DFT results

Q: What does DFT (r2SCAN) give for Ag2Nb5 (I4/mmm) (+1.2% biaxial strain in the (110) plane)?
A: The lattice parameter a is 3.360 Å, the lattice constant c is 22.37 Å, the ρ_calc is 8.949 g/cc, the average nearest-neighbor distance is 2.795 Å, the minimum first-shell distance around Ag is 2.797 Å and the first-shell Ag bond distance (max.) is 3.360 Å.

Q: What does DFT (PBEsol) give for SrMoO3 (Imma) (-0.75% uniaxial strain along [001])?
A: The lattice parameter a is 5.608 Å, the cell length b is 7.909 Å, the lattice constant c is 5.546 Å, the ρ_calc is 6.253 g/cc, the average nearest-neighbor distance is 2.126 Å and the minimum first-shell distance around Mo is 1.972 Å.
Measurements on unstrained SrMoO3 (perovskite, Pm-3m) find a density of 6.12 g/cm³ (from unit-cell volume).

Task: estimate the r2SCAN+rVV10 result for As10Fe4O22Pb (P-1) (remark: not the ground state).
Answer: lattice parameter a 9.818 Å, cell length b 10.35 Å, lattice constant c 11.88 Å, ρ_calc 4.687 g/cc, average nearest-neighbor distance 1.818 Å and minimum first-shell distance around Pb 2.520 Å
In the lab, As10Fe4O22Pb (P-1) shows a = 10.41, b = 11.95, c = 9.86 Å (X-ray diffraction, on the paper's own axes) and a density of 4.4 g/cm³ (ludlockite, measured specific gravity).

Q: What does DFT (r2SCAN) give for Ni2Sc7Te2 (Imm2) (+1.5% uniaxial strain along [100])?
A: The lattice parameter a is 3.726 Å, the cell length b is 14.29 Å, the lattice constant c is 8.950 Å, the ρ_calc is 4.790 g/cc, the average nearest-neighbor distance is 2.721 Å and the minimum first-shell distance around Ni is 2.597 Å.

Q: What does DFT (r2SCAN) give for Co6HfSi6TaTi (Fmm2)?
A: The lattice parameter a is 5.146 Å, the cell length b is 9.583 Å, the lattice constant c is 15.44 Å, the ρ_calc is 8.111 g/cc, the average nearest-neighbor distance is 2.322 Å and the minimum first-shell distance around Co is 2.191 Å.

Task: estimate the DFT (r2SCAN) result for AuCuLa2Pt2Zn4 (P-4m2) (+2.25% uniaxial strain along [110]).
Answer: lattice parameter a 4.186 Å, lattice constant c 11.11 Å, ρ_calc 10.16 g/cc, average nearest-neighbor distance 2.676 Å, minimum first-shell distance around Cu 2.543 Å and first-shell Cu bond distance (max.) 2.543 Å

Task: estimate the r2SCAN+rVV10 result for Ge5MgO6 (P4mm) (at 3 GPa).
Answer: lattice parameter a 3.591 Å, lattice constant c 12.31 Å, ρ_calc 5.058 g/cc, average nearest-neighbor distance 2.010 Å and mean bond length between the Ge site and its 4 nearest neighbours 2.056 Å

Task: estimate the DFT (PBEsol) result for NiAs-type ScTe.
Answer: lattice parameter a 4.035 Å, lattice constant c 6.934 Å, ρ_calc 5.860 g/cc and average nearest-neighbor distance 2.904 Å
When it is measured, a = 4.12, c = 6.748 Å (NiAs type) and the density is 5.65 g/cm³ (hexagonal, 298 K).

Q: What does r2SCAN+D3(BJ) give for NbS3Te3W2 (Cm) (-1.2% biaxial strain in the (100) plane)?
A: The lattice parameter a is 13.61 Å, the cell length b is 3.375 Å, the lattice constant c is 10.33 Å, the ρ_calc is 7.770 g/cc, the average nearest-neighbor distance is 2.503 Å and the minimum first-shell distance around S is 2.379 Å.

Task: estimate the DFT (PBEsol) result for RaCrS2 (P4/nmm) (+4.5% biaxial strain in the (001) plane).
Answer: lattice parameter a 4.804 Å, lattice constant c 8.960 Å, ρ_calc 5.494 g/cc, average nearest-neighbor distance 2.587 Å, minimum first-shell distance around Ra 3.137 Å and first-shell Ra bond distance (max.) 3.954 Å

Task: estimate the DFT (r2SCAN) result for LaNiO3 (R-3c) (-1.5% biaxial strain in the (0001) plane).
Answer: lattice parameter a 5.344 Å, lattice constant c 13.25 Å, ρ_calc 7.470 g/cc, average nearest-neighbor distance 2.021 Å, minimum first-shell distance around O 1.907 Å and first-shell O bond distance (max.) 1.907 Å
In experiments on unstrained LaNiO3 (R-3c), a = 5.454, c = 13.101 Å (diffraction). In experiments on unstrained LaNiO3 (perovskite, R-3c), the density is 7.212 g/cm³ (from unit-cell volume).

Task: estimate the DFT (r2SCAN) result for Ti2PdNi3Al2 (P3m1) (-1% uniaxial strain along [1-100]).
Answer: lattice parameter a 4.013 Å, lattice constant c 7.812 Å, ρ_calc 6.546 g/cc, average nearest-neighbor distance 2.431 Å, minimum first-shell distance around Pd 2.481 Å and first-shell Pd bond distance (max.) 2.749 Å

Task: estimate the r2SCAN+D3(BJ) result for C5H5NO3 (Pnma) (at 4 GPa).
Answer: lattice parameter a 7.052 Å, cell length b 5.608 Å, lattice constant c 11.54 Å, ρ_calc 1.851 g/cc, average nearest-neighbor distance 1.164 Å and minimum first-shell distance around C 1.079 Å
Experimentally, C5H5NO3 (Pnma) has a = 7.254, b = 6.47, c = 12.273 Å (293 K, diffraction, on the paper's own axes).

Q: What does DFT (r2SCAN) give for Co4Cu5Ni (P2/m) (+0.8% uniaxial strain along [100])?
A: The lattice parameter a is 4.522 Å, the cell length b is 2.437 Å, the lattice constant c is 10.43 Å, the ρ_calc is 9.034 g/cc, the average nearest-neighbor distance is 2.431 Å and the minimum first-shell distance around Cu is 2.435 Å.

Q: What does DFT (PBEsol) give for Co3Mo2Ru3 (Amm2)?
A: The lattice parameter a is 4.178 Å, the cell length b is 5.288 Å, the lattice constant c is 9.089 Å, the ρ_calc is 11.11 g/cc and the average nearest-neighbor distance is 2.543 Å.

Task: estimate the rVV10 result for C48H20Cl4 (P-1).
Answer: lattice parameter a 3.946 Å, cell length b 14.03 Å, lattice constant c 14.69 Å, ρ_calc 1.653 g/cc, average nearest-neighbor distance 1.249 Å and minimum first-shell distance around H 1.082 Å
Experimentally, it has a = 4.074, b = 14.151, c = 14.771 Å (single crystal, 200 K, single-crystal X-ray diffraction, on the paper's own axes).

Task: estimate the DFT (r2SCAN) result for Ba2GaAl (R3m).
Answer: lattice parameter a 4.492 Å, lattice constant c 27.80 Å, ρ_calc 3.808 g/cc and average nearest-neighbor distance 3.070 Å

Task: estimate the DFT (r2SCAN) result for O3-LiNiO2 (at 2 GPa).
Answer: lattice parameter a 2.846 Å, lattice constant c 13.98 Å, ρ_calc 4.961 g/cc, average nearest-neighbor distance 1.982 Å, minimum first-shell distance around O 1.948 Å and first-shell O bond distance (max.) 2.084 Å
In the lab, LiNiO2 (layered H1, rhombohedral, R-3m) at ambient pressure shows a = 2.875, c = 14.176 Å (powder, hexagonal setting, synchrotron XRD). In the lab, LiNiO2 (layered, R-3m) at ambient pressure shows a density of 4.8 g/cm³ (theoretical (crystallographic) density).

Q: What does DFT (r2SCAN) give for PtCoO2 (R-3m)?
A: The lattice parameter a is 2.824 Å, the lattice constant c is 17.84 Å, the ρ_calc is 11.56 g/cc and the average nearest-neighbor distance is 1.924 Å.
Measurements on PtCoO2 (R-3m) find a = 2.82, c = 17.8 Å (delafossite).

Task: estimate the DFT (PBEsol) result for Fe3Al (I4/mmm) (-2% biaxial strain in the (001) plane).
Answer: lattice parameter a 3.908 Å, lattice constant c 11.89 Å, ρ_calc 7.117 g/cc, average nearest-neighbor distance 2.450 Å, minimum first-shell distance around Al 2.447 Å and first-shell Al bond distance (max.) 2.462 Å
Measurements on unstrained Fe3Al (Fm-3m) find a density of 6.648 g/cm³ (X-ray).

Task: estimate the DFT (r2SCAN) result for HfP4Sr2Zr (P2/m) (P2/m order with 46% unlike pairs).
Answer: lattice parameter a 6.791 Å, cell length b 3.921 Å, lattice constant c 7.244 Å, ρ_calc 5.156 g/cc and average nearest-neighbor distance 2.761 Å

Q: What does hybrid DFT (HSE06) give for MoNb2O8 (Cmm2) (-2.4% uniaxial strain along [010])?
A: The lattice parameter a is 3.792 Å, the cell length b is 19.99 Å, the lattice constant c is 3.980 Å, the ρ_calc is 4.510 g/cc and the average Poisson strain is 0.781 %.

Q: What does DFT (r2SCAN) give for AuIr3 (I4/mmm)?
A: The lattice parameter a is 3.917 Å, the lattice constant c is 7.815 Å, the ρ_calc is 21.43 g/cc, the average nearest-neighbor distance is 2.766 Å and the shortest interatomic distance involving Au is 2.766 Å.

Task: estimate the DFT (r2SCAN) result for CaCuO2 (Cmmm) (at 4 GPa).
Answer: lattice parameter a 5.356 Å, cell length b 10.93 Å, lattice constant c 3.097 Å, ρ_calc 4.969 g/cc, average nearest-neighbor distance 2.045 Å and minimum first-shell distance around Ca 2.399 Å

Task: estimate the r2SCAN+D3(BJ) result for Bi2Sb2Sc2Te9 (Cm) (at 1 GPa).
Answer: lattice parameter a 20.66 Å, cell length b 4.210 Å, lattice constant c 14.24 Å, ρ_calc 6.602 g/cc, average nearest-neighbor distance 2.931 Å and minimum first-shell distance around Sc 2.904 Å

Task: estimate the DFT (r2SCAN) result for Pd3Pt3NiSn (Amm2).
Answer: lattice parameter a 3.909 Å, cell length b 7.866 Å, lattice constant c 7.880 Å, ρ_calc 14.83 g/cc and average nearest-neighbor distance 2.733 Å

Q: What does HSE06+D3 give for In4SSeTe2 (R3m) (+1.5% biaxial strain in the (0001) plane)?
A: The lattice parameter a is 4.204 Å, the lattice constant c is 51.22 Å, the ρ_calc is 5.245 g/cc, the average nearest-neighbor distance is 2.723 Å, the minimum first-shell distance around In is 2.603 Å and the first-shell In bond distance (max.) is 2.814 Å.

Task: estimate the hybrid DFT (HSE06) result for Cd2Pb4SSe4Te (C2).
Answer: lattice parameter a 7.473 Å, cell length b 12.80 Å, lattice constant c 7.454 Å, ρ_calc 7.613 g/cc, average nearest-neighbor distance 2.874 Å and β angle of the conventional unit cell 110.6 deg

Q: What does hybrid DFT (HSE06) give for Al4CO4 (Cmc21) (+0.5% uniaxial strain along [100])?
A: The lattice parameter a is 5.762 Å, the cell length b is 8.534 Å, the lattice constant c is 9.082 Å, the ρ_calc is 2.736 g/cc, the average nearest-neighbor distance is 1.801 Å and the minimum first-shell distance around C is 1.901 Å.
As measured, Al4CO4 (Cmc21) has a = 5.76, b = 8.537, c = 9.121 Å (diffraction, on the paper's own axes).

Task: estimate the DFT (PBEsol) result for La3Cu4Sn4 (I-43m).
Answer: lattice parameter a 7.924 Å, ρ_calc 7.648 g/cc and average nearest-neighbor distance 2.734 Å

Q: What does hybrid DFT (HSE06) give for Ga4AlAs3Sb2 (Imm2) (+1.5% biaxial strain in the (100) plane)?
A: The lattice parameter a is 4.117 Å, the cell length b is 4.215 Å, the lattice constant c is 29.65 Å, the ρ_calc is 4.997 g/cc, the average nearest-neighbor distance is 2.538 Å and the minimum first-shell distance around Sb is 2.622 Å.

Task: estimate the DFT (r2SCAN) result for Fe2Ni7 (P-62m).
Answer: lattice parameter a 6.793 Å, lattice constant c 2.447 Å, ρ_calc 8.873 g/cc and average nearest-neighbor distance 2.391 Å